Simulation summary

With PET-OMat-S (machine-learned potential), we obtain for rhombohedral Sb4Al4NAs7 (space group R3m) (remark: without LO-TO splitting) a top optical phonon of 511 cm⁻¹.

Calculations on tetragonal RbLiBr2 (space group P4/nmm) with WC (remark: doubtful) yield a hole mass (harmonic mean over directions) of 0.797 m_e.

With DFT (r2SCAN), we obtain for SnGe2N4 (space group Imma) (+1% biaxial strain in the (010) plane) an energy relative to the unstrained cell of 3.490 meV/atom and a mean in-plane stress, positive in tension of 5.011 GPa.

With SevenNet-0 (machine-learned potential), we obtain for monoclinic strontium dialuminate (space group C2/c) (-2% uniaxial strain along [010]) an energy relative to the unstrained cell of 2.567 meV/atom and a uniaxial stress, positive in tension of -3.007 GPa.

Calculations on trigonal PbCd2SSe2 (space group P-3m1) with DFT (PBEsol) yield a shear modulus (Hill average) of 27.94 GPa, a Young's modulus (Hill average) of 73.77 GPa, an elastic constant C11 of 101.6 GPa, an elastic constant C12 of 49.57 GPa, an elastic constant C13 of 52.74 GPa and an elastic constant C33 of 101.5 GPa.

Calculations on LiAlI4 (space group I-4) (-1.5% biaxial strain in the (100) plane) with PET-MAD-S 1.6 (machine-learned potential) yield a volume of 39.7 Å³ per atom.

With PBEsol+DMFT, we obtain for CoAl2 (space group Cmcm) a largest lasting moment of a d shell in the paramagnet of 0.127 μB, a largest instantaneous moment of a d shell of 1.333 μB and a mass enhancement of the quasiparticles of 1.280.

Calculations on B2 LiPd with PET-MAD-S 1.6 (machine-learned potential) (remark: without LO-TO splitting) yield a top optical phonon of 379 cm⁻¹.

Calculations on CdSiGeO5 (space group C2/c) with hybrid DFT (HSE06) yield a lowest optical phonon at the zone centre (negative if imaginary) of 38.43 cm⁻¹.

Calculations on cubic CsVN2 (space group Fd-3m) with hybrid DFT (HSE06) yield an energy of formation of -0.80 eV per atom.

Calculations on In2Al5N4As3 (space group Cm) (on the lattice of In2Ga5N4As3) with DFT (r2SCAN) yield a lowest optical phonon at the zone centre (negative if imaginary) of 59.97 cm⁻¹.

Calculations on orthorhombic Hg4S3Te (space group Pmn2_1) with Stillinger-Weber (force field) yield a shear modulus (Hill average) of 21.06 GPa, a Young's modulus (Hill average) of 56.63 GPa, a Poisson's ratio (Hill average) of 0.345, a longitudinal speed of sound in a polycrystal of 3.357 km/s, a transverse speed of sound in a polycrystal of 1.635 km/s and an elastic Debye temperature of 182.2 K.

Calculations on cubic ZrMoZn4 (space group F-43m) (+0.5% biaxial strain in the (111) plane) with DFT (r2SCAN) yield a lattice constant a of 7.119 Å, a density of 8.259 g/cm³, a mean distance to the nearest neighbour of 2.645 Å, a shortest distance from Zn to its first shell of neighbours of 2.495 Å, a longest distance from Zn to its first shell of neighbours of 2.541 Å and a strain normal to the (111) plane of -0.328 %.

With DFT (r2SCAN), we obtain for rhombohedral In3Ga2Al2As7 (space group R3m) a hole mass (harmonic mean over directions) of 0.115 m_e.

With DFT (PBEsol), we obtain for rhombohedral Au2GaSb (space group R3m) a lattice constant a of 3.890 Å, a lattice constant c of 19.12 Å, a density of 11.64 g/cm³ and a mean distance to the nearest neighbour of 2.695 Å.

With DFT (r2SCAN), we obtain for trigonal Na2LaAgI6 (space group P-3m1) a density of 3.008 g/cm³, a mean distance to the nearest neighbour of 3.039 Å, a lattice constant a of 9.381 Å, a lattice constant c of 7.635 Å and a mean distance from the Na site to its 12 nearest neighbours of 5.009 Å.

Calculations on ZnO (space group F-43m) (-0.8% uniaxial strain along [110]) with optB86b-vdW yield a volume of 12.1 Å³ per atom. In the lab, unstrained ZnO (P63mc) shows a volume of 11.90 Å³/atom (298 K, diffraction).

With DD-r2SCANH, we obtain for monoclinic Mg3CdO4 (space group C2/m) (on the lattice of Mg3ZnO4) a calculated smallest direct gap of 6.446 eV.

With DD-RSH-CAM, we obtain for rhombohedral Rb4SeTe (space group R-3m) (-3.6% biaxial strain in the (11-20) plane) a calculated band gap of 3.79 eV.

With hybrid DFT (HSE06), we obtain for rhombohedral Mg2CoCu3 (space group R-3m) a volume of 14.0 Å³ per atom.

With PET-OMat-S (machine-learned potential), we obtain for tetragonal CuTi2As3 (space group P-4m2) (on the lattice of CuHf2As3) a lowest optical phonon at the zone centre (negative if imaginary) of 62.77 cm⁻¹.

With optB86b-vdW, we obtain for HfZrTi2N4 (space group Pmm2) a density of states within about 0.2 eV of the Fermi level of 0.288 states/eV per atom.

Calculations on MoNb3C2N2 (space group P4/mmm) with PET-OMat-S (machine-learned potential) yield a bulk modulus of 301 GPa.

With DFT (r2SCAN), we obtain for orthorhombic CaPb2F6 (space group Immm) (on the lattice of SrPb2F6) a mean distance to the nearest neighbour of 2.457 Å and a mean distance from the Ca site to its 8 nearest neighbours of 2.451 Å.